tetragonal SrCu2As2 (I4/mmm), (101) face, 7.7 Å slab; DFT-r2SCAN; near-Fermi-level density of states (DOS, window half-width ≈ 0.2 eV): 0.338 states/eV per atom
monoclinic CaCdBr4 (P2/m); HSE06@PBE; computed bandgap energy: 4.13 eV
hexagonal Cu2GaBi (P-6m2); DFT-PBEsol; near-Fermi-level density of states (DOS, window half-width ≈ 0.2 eV): 0.325 states/eV per atom; average vF: 10.53 10⁵ m/s
monoclinic gallium oxide, (100) face, 11.9 Å slab; DFT-PBEsol; computed minimum direct band gap: 2.220 eV [lab value: bulk Ga2O3 (β, C2/m): smallest direct gap 4.9 eV (ARPES)]
cubic tetrairon nitride (Pm-3m); DFT-PBEsol (remark: doubtful); spin polarization near the Fermi level: -20.70 %
VO (R-3m), Cr substituting for V, 1 in 16; DFT-PBE; unit-cell parameter a: 3.201 angstrom; cell parameter along the c axis: 6.566 angstrom; ⟨dNN⟩ (dopant site, 6-fold coordination): 2.182 angstrom; ΔV/V (per-atom volumes): 0.472 %
dhcp palladium, (10-10) face, 9.5 Å slab; DFT-PBE (remark: doubtful); near-Fermi-level density of states (DOS, window half-width ≈ 0.2 eV): 2.109 states/eV per atom
trigonal Hf2SSe2Te (P3m1); PBE+D3(BJ) (remark: doubtful); near-Fermi-level density of states (DOS, window half-width ≈ 0.4 eV): 0.191 states/eV per atom
hexagonal molybdenum phosphide (P6_3/mmc); DFT-PBEsol; unit-cell parameter a: 3.197 angstrom; cell parameter along the c axis: 6.403 angstrom; ρ_calc: 7.439 g/cm³; average nearest-neighbor distance ⟨dNN⟩: 2.443 angstrom; shortest nearest-neighbor distance: 2.443 angstrom [lab value: MoP (P-6m2): density 7.34 g/cm³]
trigonal MoSiC2 (P3m1), (11-20) face, 4.7 Å slab; DFT-r2SCAN; work function φ: 4.61 eV
orthorhombic cesium peroxide (Immm); DFT-PBEsol; electron effective mass: 0.56 m_e
ordered GaTe0.5Se0.5, Sb substituting for Te (Sb_Te) in a sheet, with 25% antimony and +0.5% equibiaxial strain in the sheet plane; DFT-PBE; thickness t measured between outermost atomic centres: 5.196 angstrom; ⟨dNN⟩ (dopant site, 3-fold coordination): 2.710 angstrom; relative variation of the area per atom: 0.000 %
tetragonal YScInN3 (I4mm), C substituting for N (C_N) (next to 4 In, 1 Sc and 1 Y), substitution level 1/15; rev-vdW-DF2 (remark: doubtful: it includes the strain energy of another functional's geometry); substitution energy: 3.37 eV
orthorhombic ordered WS1.5Se0.5 (Pmc2_1); HSEsol; computed bandgap energy: 1.34 eV
dhcp cobalt, (0001) face, 4.0 Å slab; DFT-PBEsol; work function φ: 5.11 eV [lab value: Co (hcp, P63/mmc): work function 5.1 eV ((0001) face, 300 K, photoemission)]
tetragonal SnCuO2 (P4mm), freestanding sheet, layer count 1; PBE+D3(BJ); ΔHf: -0.71 eV per atom
triclinic Hf12As2S19Se3 (P1), short dopant–dopant distance; PBE+D3(BJ); pair interaction energy E_int (negative values indicate attraction): -0.952 eV
GaAs, (110) film, about 10 Å thick, with Sb for the outermost As; r2SCAN+rVV10; computed minimum direct band gap: 1.012 eV
Sn2CGe (Pmn21), (100) surface, 7.8 Å film; DFT-r2SCAN; computed minimum direct band gap: 0.671 eV
monoclinic In4TeSeS2 (Cm), freestanding sheet, layer count 2; DFT (LDA) (remark: doubtful); E_vac − E_CBM: 4.54 eV
orthorhombic ordered Zr0.5Ti0.5Li (Imma); DFT-PBE; volume per atom: 20.1 Å³ per atom
monoclinic Ta2W2Ge3Si5 (Pm), Al substituting for Si (Al_Si) (site 4 of 5), 20% Al-doped; DFT-PBEsol; near-Fermi-level density of states (DOS, window half-width ≈ 0.4 eV): 0.297 states/eV per atom
monoclinic ordered NiGe0.5Si0.5 (P2_1/m), (010) face, 6.9 Å slab; DFT-PBEsol (remark: doubtful: it includes the strain energy of another functional's geometry); surface energy per unit area: 1.85 J/m²
ZnAg3 (Cmmm), neutral Ag vacancy (next to 10 Ag and 2 Zn), 32-atom cell; DFT-PBE; avg. 1NN radial relaxation around the defect (+ outward, − inward): -0.043 angstrom; maximum host-atom displacement: 0.057 angstrom